First-principles data

Q: What does DFT (PBEsol) give for RhPb2(101) in I4/mcm (film 4.4 angstroms in thickness)?
A: The surface energy is 0.77 J/m2.

Task: estimate the HSEsol result for stishovite (SiO2) in P42/mnm.
Answer: theoretical band gap 7.46 eV
Experiment gives it an optical gap of 8.75 eV (single crystal, 290 K, optical absorption threshold).

Task: estimate the PBE+D3(BJ) result for a 2D form of MnBi2Te4 in R-3m (1L nanosheet).
Answer: electron affinity 4.07 eV

Task: estimate the PBE0 result for ordered Zr0.5Ti0.5O2 in Pmc21.
Answer: theoretical band gap 5.12 eV
As measured, Zr0.5Ti0.5O2 (alloy, Pbcn) has a band gap of 3.65 eV (diffuse reflectance at room temperature).

Task: estimate the HSE06@PBE result for ordered Ga0.5Al0.5N(010) in Pmc21 (film 5.5 angstroms in thickness).
Answer: theoretical smallest direct gap 3.554 eV

Task: estimate the MACE-MPA-0+D3(BJ) (machine-learned potential) result for Ta3NbN4O4 in Cm.
Answer: bulk modulus 200 GPa

Task: estimate the DFT (PBEsol) result for ordered Zn0.25Cd0.75Te in P-43m.
Answer: theoretical band gap 0.78 eV

Task: estimate the PBE+D3(BJ) result for Zn on the Ga site (Zn_{Ga}) (site 4 of 4) in Ga4Te2SeS in P3m1 (substituted fraction x = 1/16).
Answer: substitution energy 0.67 eV

Q: What does rev-vdW-DF2 give for I on the Se site (I_{Se}) (next to 3 Sc) in Pb2Sc2Se5 in P-3m1 (substituted fraction x = 1/20)?
A: The substitution energy is -0.23 eV.

Task: estimate the MACE-MPA-0+D3(BJ) (machine-learned potential) result for Bi substituting for S in Ga4Te3S in P3m1 (1 in 4).
Answer: substitution energy 1.43 eV

Q: What does PET-MAD-S 1.6 (machine-learned potential) give for La2SSe2 in P-6m2?
A: The bulk modulus is 46 GPa.

Q: What does DFT (PBEsol) give for a neutral Ge vacancy (next to 4 Si) in SnSi3Ge4 in Pmm2 (32-atom cell, from the pure elements)?
A: The formation energy is 3.53 eV.

Task: estimate the rVV10 result for a 2D form of alpha-germanium selenide in Pnma (1L nanosheet).
Answer: theoretical band gap 1.23 eV
When GeSe (Pnma) is measured, the band gap is 1.26 eV (nanostructure, 4 layers, diffuse reflectance).

Q: What does r2SCAN meta-GGA give for the (11-20) surface of Cs2PtC2 in P-3m1 (11.2 Å film)?
A: The electron affinity is 0.72 eV.

Q: What does MACE-MPA-0+D3(BJ) (machine-learned potential) give for ordered Hf0.5Zr0.5O2 in I41/a?
A: The formation energy is -3.66 eV/atom.

Task: estimate the DFT-LDA result for Bi on the Te site (Bi_{Te}) in a sheet of MoSTe (substituted fraction x = 1/12) (remark: doubtful: it includes the strain energy of another functional's geometry).
Answer: substitution energy 1.18 eV